DFT results

CoFe5Ti7 in Cm, monoclinic
functional: EAM (force field)
transverse speed of sound in a polycrystal: 3.101 km/s
elastic Debye temperature: 425.3 K

CaF6Sn (001) in Fm-3m, cubic, 12.7 Å slab
functional: r2SCAN
ionization energy: 9.6 eV

Mg2Pd3Sc in P4/mmm, tetragonal, neutral point defect Va_{Pd} (next to 4 Mg, 6 Pd and 4 Sc), pure-element reservoirs, 24-atom supercell
functional: WC
remark: doubtful: it includes the strain energy of another functional's geometry
formation energy: 2.2 eV

GaIn4Se2Te3 in Cm, monoclinic, neutral point defect Va_{Se} (next to 3 Ga and 3 In), pure-element reservoirs, 30-atom supercell
functional: SevenNet-l3i5 (machine-learned potential)
formation energy: 1.2 eV

CoI2O6 in P21, monoclinic
functional: r2SCAN
calculated widest gap near the Fermi level: 1.607 eV
calculated gap between filled and empty levels: 1.607 eV
measured: band gap = 3.7 eV (powder, optical absorption edge)

HfSnPtSe6 in R3, sheet, 1 layer
functional: HISS
electron effective mass: 0.95 electron masses

FeHfP in Pnma, orthorhombic
functional: HSE06
density of states within about 0.4 eV of the Fermi level: 0.465 states/eV per atom

Ir2PtCuAl8 in P422, neutral Ir vacancy (next to 8 Al and 2 Pt), 24-atom cell, from the pure elements
functional: r2SCAN
formation energy: 1.9 eV

Rh5V (010) in Cmmm, orthorhombic, 5.6 Å slab
functional: r²SCAN+SOC
work function: 4.7 eV

LaCuSTe in P21/c
functional: optB88-vdW
remark: doubtful: it includes the strain energy of another functional's geometry
formation energy: -1.4 eV per atom

Cs2HgSnTe4 in I-42m, In substituting for Hg, 1 in 4
functional: r²SCAN+D3(BJ)
remark: doubtful
substitution energy: -0.4 eV

AuCa4Ga3 in Pmm2, orthorhombic, point defect Ag_{Au}, on 1 of 4 sublattice sites
functional: HSE06
density of states within about 0.4 eV of the Fermi level: 0.498 states/eV per atom

NbPtSi (001) in Pnma, orthorhombic, 11.0 Å slab
functional: r²SCAN+rVV10
remark: doubtful: it includes the strain energy of another functional's geometry
surface energy: 2.6 J/m²

CaFeGe2Ir in I-4m2, tetragonal, point defect Ru_{Fe}, on 1 of 5 sublattice sites
functional: PBEsol
density of states within about 0.4 eV of the Fermi level: 0.635 states/eV per atom
spin polarisation near the Fermi level: -33.83 %
net spin moment of the cell: 3.028 μB
largest spin moment on one atom: 0.858 μB

ordered CdSe0.5Te0.5 in Pmm2, orthorhombic, point defect Bi_{Se} (site 2 of 3), on 1 of 6 sublattice sites
functional: r2SCAN
remark: doubtful
net spin moment of the cell: 0.333 μB
largest spin moment on one atom: 0.101 μB

CaHPZn (11-20) in P63mc, hexagonal, 9.9 Å slab
functional: HSE06
ionization energy: 4.5 eV